| compound | space group | system | functional | result | experiment |
|---|---|---|---|---|---|
| LaRh2Si2N | I4/mmm | - | vdW-DF3-opt1 | formation energy from the elements -1.2 eV atom⁻¹ | - |
| InTe | R3m | - | r2SCAN+D4 | atomic volume 36 Å^3/atom | InTe (Fm-3m): volume = 29.22 Å³/atom (diffraction) |
| Ag3AuSe2 | R32 | - | r2SCAN | reciprocal of the direction-averaged inverse hole effective mass 0.803 mₑ | - |
| BaPtSn2Si | I4mm | - | HSE06 | atomic volume 24 Å^3/atom | - |
| TaIrSi | F-43m | -2.25% biaxial strain parallel to (001), zero out-of-plane strain | TPSS | computed direct band gap 1.289 eV | - |
| AuInS2 | P-4m2 | - | HSEsol | computed E_gap 0.2 eV | - |
| BeGaB | F-43m | - | AM05 | minimum optical phonon frequency ω_min at the Γ point (imaginary modes negative) 404.4 cm⁻¹ | - |
| AlN | F-43m | pressure: 6 GPa | DD-r2SCANH | computed E_gap 5.5 eV | AlN (zinc blende, F-43m) at ambient pressure: band gap = 5.34 eV (indirect) |